{"formula": "vacancy-ordered double perovskite cesium tin(IV) iodide", "xc": "PBEsol", "unit cell dimension a [Å]": 11.56, "calculated density [g cm⁻³]": 4.932, "average nearest-neighbor distance ⟨dNN⟩ [Å]": 3.142, "average distance from Cs to its 12 nearest neighbors [Å]": 4.086, "experimental value": "a = 11.628 Å (cubic vacancy-ordered perovskite, powder XRD)"}